First-principles data

crystal & space group & case & theory & remark & result & measured \\
\hline
AlGa2ScN4 & P2/m & - & MACE-MPA-0 (machine-learned potential) & - & bulk modulus B 213 GPa & - \\
Ge3Si & R-3m & - & DFT (LDA) & - & calculated lowest direct bandgap 0.175 eV & - \\
(111)-oriented fluorite-type Al2Pt surface & - & 3.4 Å film & DFT-PBEsol & doubtful & density of states N(E) averaged over approximately EF ± 0.2 eV 0.558 states/eV per atom & - \\
Ca2MgCdN2I2 & Cmm2 & - & HSE06@PBE & - & calculated energy gap 1.67 eV & - \\
CsCl & Pm-3m & - & PBE+D3(BJ) & - & bulk modulus B 17 GPa & bulk modulus 17.1 GPa (isothermal, static compression) \\
Pt5Pd3 & I4/mmm & - & PET-OMat-S (machine-learned potential) & - & Hill-averaged shear modulus GH 44.14 GPa; Hill-averaged Young's modulus 123.9 GPa; ω_max(Γ) of the simulation cell 213.3 1/cm; alloy formation energy referenced to the Fm-3m phases of platinum and palladium -44.50 meV per atom; Poisson's ratio from the Hill-averaged bulk and shear moduli 0.404; polycrystalline longitudinal sound velocity 3.961 km s⁻¹ & - \\
MoWSSe3 & Cm & - & PBE+D3(BJ) & - & a 12.68 Å; b lattice parameter 3.248 Å; cell length c 5.626 Å; mass per unit volume 7.950 g/cm^3; mean nearest-neighbor separation 2.468 Å; conventional unit cell angle β 98.31 degrees & - \\
zinc-blende InSb & F-43m & (110) surface, 13.9 Å film & DFT-PBEsol & - & specific surface energy 0.45 J m⁻² & - \\
(001)-oriented anatase HfO2 surface & - & 7.8 Å film & DFT-PBEsol & - & mean nearest-neighbor separation 2.056 Å; film thickness measured between the outermost atomic centers 6.231 Å; minimum interatomic distance 2.050 Å & - \\
Ga4InN5 & R3m & neutral In-on-Ga antisite defect (In_Ga) (site 3 of 4), 30-atom cell & PBE0@PBE & - & calculated maximum bandgap in the neighbourhood of the Fermi energy 2.219 eV; calculated gap between the highest occupied and lowest unoccupied levels 2.219 eV & Ga4InN5 (alloy, P63mc): band gap 2.58 eV (film, 51 nm, band-edge photoluminescence peak) \\
(010)-oriented IrTaSi2 surface & Pmn2_1 & 11.2 Å film & DFT-PBEsol & doubtful: it includes the strain energy of another functional's geometry & specific surface energy 1.92 J m⁻² & - \\
Ge6Si & C2/m & neutral Ge vacancy (site 1 of 6), 42-atom cell & DFT-PBE & doubtful & M_tot per cell 0.148 μB; largest single-site spin moment (m_max) 0.018 μB & - \\
RuO2 & P42/mnm & Cl substituting for O, 1 in 16 & DFT (LDA) & - & density of states N(E) averaged over approximately EF ± 0.4 eV 0.649 states/eV per atom & - \\
ferroelectric TaLiO3 & - & neutral O monovacancy (V_O), 40-atom cell, from the pure elements & DFT-r2SCAN & - & E_form 6.92 eV & - \\
zinc-blende AlP & F-43m & neutral P vacancy, 54-atom cell & B3LYP & - & M_tot per cell 1 μB; largest single-site spin moment (m_max) 0.049 μB & - \\
CrCsS2 & R-3m & P replacing S (P_S), 1 in 14 & DFT-PBEsol & doubtful & calculated maximum bandgap in the neighbourhood of the Fermi energy 0.269 eV & - \\